Crystal & Space group & Case & Method & Remark & Result & measured \\
\hline
rhombohedral ordered Hg$_{0.5}$Zn$_{0.5}$Se (11$\bar{2}$0) & R3m & thickness t = 10.4 Å & DFT (LDA) & - & electron affinity χ 4.6 eV & - \\
TiGe2O6 & C2 & (001) surface, 5.9 Å film & DFT (PBE) & - & calculated VBM–CBM gap 2.8 eV & - \\
theta-Al$_{2}$Cu (100) & I4/mcm & thickness t = 12.0 Å & PET-OMAD-S (machine-learned potential) & - & surface energy per unit area 1.5 J/m² & - \\
rock-salt NaBr & Fm-3m & (001) surface, 8.9 Å film & PBE+D3 & doubtful: it includes the strain energy of another functional's geometry & surface energy per unit area 0.3 J/m² & surface energy = 0.178 J/m² ((001) face, extrapolated to 0 K, cleavage or contact angle) \\
tetragonal ordered CuS$_{0.5}$Te$_{0.5}$ & P4mm & free-standing 2D crystal, 3-layer stack & PBE+D3(BJ) & - & electronic DOS in a window of about ±0.2 eV centered on the Fermi energy 0.643 states/eV per atom & - \\
tetragonal RuNiSi$_{4}$ (101) & P4/mmm & thickness t = 12.7 Å & DFT (r2SCAN) & doubtful: it includes the strain energy of another functional's geometry & surface energy per unit area 1.1 J/m² & - \\
TiSi3C4 & P3m1 & - & PET-OMAD-S+D3(BJ) (machine-learned potential) & - & heat of formation -0.2 eV per atom & - \\
L12 PdAu3 & Pm-3m & - & PET-MAD-S 1.6 (machine-learned potential) & - & volume 17 Å3/atom & - \\
fcc elemental rhodium & - & - & rev-vdW-DF2 & - & electronic DOS in a window of about ±0.2 eV centered on the Fermi energy 1.341 states/eV per atom; avg. Fermi velocity v$_{F}$ 6.021 10⁵ m/s & - \\
ordered SnS$_{0.25}$Se$_{1.75}$ & - & free-standing 2D crystal & DFT (PBE) & - & lattice parameter along the a axis 3.852 Å; lattice parameter b 13.32 Å; out-of-plane distance between the outermost atoms 3.275 Å & - \\
orthorhombic Ta$_{2}$VC$_{3}$ (001) & Immm & thickness t = 9.2 Å & DFT (PBE) & doubtful: it includes the strain energy of another functional's geometry & surface energy per unit area 3.5 J/m² & - \\
α-aluminium trifluoride & - & - & DFT (PBE) & - & ε(0) 5 & static permittivity = 6 \\
Pb2SeS & - & sheet & DFT (PBEsol) & - & electron affinity χ 3.1 eV & - \\
CuPt-ordered GaP$_{0.5}$As$_{0.5}$ (11$\bar{2}$0) & R3m & thickness t = 7.8 Å & DFT (PBEsol) & - & electron affinity χ 4.1 eV & - \\
monoclinic ordered Ge$_{0.75}$Si$_{0.25}$ (100) & C2/m & d$_{slab}$ = 6.5 Å, hydrogen termination & DFT (r2SCAN) & - & slab thickness between the outermost non-H nuclei 3.962 Å; minimum pair distance r$_{min}$ (H atoms omitted) 2.344 Å & - \\
A15 Nb3Al & Pm-3n & - & DFT (PBE) & doubtful: the average over energy may be far from the value at the Fermi level itself, and can even change the other way & electronic DOS in a window of about ±0.4 eV centered on the Fermi energy 1.305 states/eV per atom & - \\
monoclinic MoSTe & Cm & neutral missing S atom (site 2 of 3), 27-site supercell & rVV10 & - & calculated width of the largest electronic gap close to E$_{F}$ 0.356 eV; calculated energy separation between the highest filled and lowest empty states 0.356 eV & - \\
cubic ordered Mg$_{0.75}$Cd$_{0.25}$O & Pm$\bar{3}$m & - & DFT (PBEsol) & - & mass per unit volume 4.875 g/cm³; average nearest-neighbor distance ⟨d$_{NN}$⟩ 2.198 Å; lattice parameter along the a axis 4.396 Å; average distance d$_{avg}$ from Mg to the 6 nearest atoms 2.198 Å; average distance d$_{avg}$ from Cd to the 6 nearest atoms 2.198 Å & - \\
tetragonal RuIrSi$_{2}$ & P4/mmm & Ir-site In, site fraction 1/8 & MACE-MPA-0 (machine-learned potential) & - & substitution energy E$_{sub}$ 3.7 eV & - \\
hcp metallic silver (0001) & P6$_{3}$/mmc & thickness t = 4.7 Å & SCC-DFTB (tight binding) & - & surface energy per unit area 1.0 J/m² & Ag (Fm-3m): mean surface energy = 1.14 J/m² \\
TiSSe & - & free-standing 2D crystal & DFT (LDA) & doubtful: the average over energy may be far from the value at the Fermi level itself, and can even change the other way & electronic DOS in a window of about ±0.4 eV centered on the Fermi energy 0.251 states/eV per atom & - \\
tetragonal SrCaTi$_{2}$O$_{6}$ & I$\bar{4}$2m & - & hybrid DFT (HSE06) & - & calculated direct band gap 3.632 eV & - \\
trigonal ZrTa$_{5}$C$_{6}$ & P$\bar{3}$m1 & neutral C self-interstitial, 36-site supercell & DFT (PBE) & - & maximum atomic displacement in the host lattice 0.380 Å & - \\
wurtzite gallium monophosphide (10$\bar{1}$0) & - & thickness t = 6.7 Å & revPBE & doubtful: it includes the strain energy of another functional's geometry & surface energy per unit area 0.6 J/m² & GaP (F-43m): surface energy = 0.94 J/m² ((110) face, fracture energy, fracture experiments) \\
trigonal Ta$_{2}$AgCu$_{3}$ & P3m1 & neutral antisite Cu on the Ag sublattice, 24-site supercell & DFT (r2SCAN) & - & electronic DOS in a window of about ±0.4 eV centered on the Fermi energy 0.542 states/eV per atom & - \\
rhombohedral ordered Si$_{0.5}$Ge$_{0.5}$ (11$\bar{2}$0) & R3m & d$_{slab}$ = 13.9 Å, hydrogen termination & HSE06@PBE & - & ionization potential 4.8 eV & - \\
monoclinic Pt$_{3}$Au & C2/c & - & MACE-MPA-0 (machine-learned potential) & - & volume 16 Å3/atom & - \\
orthorhombic BaZrTe$_{6}$ & Amm2 & - & PBE+D3(BJ) & - & electronic DOS in a window of about ±0.4 eV centered on the Fermi energy 0.386 states/eV per atom & - \\
MoO3-II & P21/m & - & GLLB-SC & - & calculated VBM–CBM gap 3.3 eV & MoO3 (α, orthorhombic): band gap = 3.0 eV (bulk, approximate value) \\
chalcopyrite magnesium silicon arsenide (110) & - & thickness t = 10.5 Å & HSEsol & - & calculated VBM–CBM gap 1.5 eV & bulk MgSiAs2 (I-42d): band gap = 1.83 eV \\
HfMoN2 & P-6m2 & (11-20) surface, 4.4 Å film & DFT (PBEsol) & - & average nearest-neighbor distance ⟨d$_{NN}$⟩ 2.082 Å; film thickness measured between the outermost atomic centers 2.967 Å; closest atom–atom distance 2.018 Å & - \\
hexagonal TaNb$_{2}$N$_{3}$ (11$\bar{2}$0) & P$\bar{6}$m2 & thickness t = 8.8 Å & DFT (PBEsol) & - & surface energy per unit area 3.3 J/m² & - \\